First-principles data

compound & symmetry & case & theory & result & lab value \\
\hline
Tl2Pb & P-3m1 & - & r2SCAN & magnetic moment 0.00 μB per atom & - \\
Ba2Sr2AsPH2 & P21 & wavelength: 1550 & HSE06 with independent particles & absorption coefficient α at λ = 1550 nm from the HSE06 band structure 0 per μm; HSE06 high-frequency dielectric constant in the independent-particle approximation 6.13 & - \\
Ba3GaN3 & P63/m & temperature: 900, bands: hse06, carriers: electrons, doping: 19 & r2SCAN's bands fitted to HSE06's (with spin-orbit coupling) & HSE06+SOC band gap of the bands used 1.18 eV & - \\
ZrGe$_{2}$O$_{6}$ & P4$_{2}$/mnm, #136 & temperature: 300 & Boltzmann equation in r2SCAN & average κ$_{L}$ (r2SCAN, 300 K) 9.7 W m⁻¹ K⁻¹; lattice thermal conductivity along the least conductive direction at 300 K (BTE, r2SCAN) 9.07 W m⁻¹ K⁻¹; anisotropy factor κ$_{lat}$(max)/κ$_{lat}$(min) at T = 300 K from the BTE with the r2SCAN meta-GGA 1.19; average phonon linewidth-to-frequency ratio at 300 K from the Boltzmann transport equation with r2SCAN 2.30 %; proportion of κ$_{L}$ due to wave-like phonon tunnelling at 300 K (Boltzmann equation, r2SCAN) 8.00 % & - \\
YAsSe & Cmce, #64 & (001) surface plane & r2SCAN & specific surface energy 0.39 J/m^2 & - \\
BaBi$_{3}$O$_{4}$SeBr & P4/nmm, #129 & - & r2SCAN with the gap of HSE06, with independent particles & k (film, λ = 248 nm) 1.56; film RI at 248 nm 3.03 & - \\
gold(I) sulfide & P4/nmm, #129 & - & r2SCAN+rVV10 & mean atomic volume 22.5 Å³ per atom & Au2S (Pn-3m): volume = 21.09 Å³/atom (diffraction) \\
Na$_{2}$N & Imm2, #44 & - & rev-vdW-DF2 & magnetic moment 0.00 μB per atom & - \\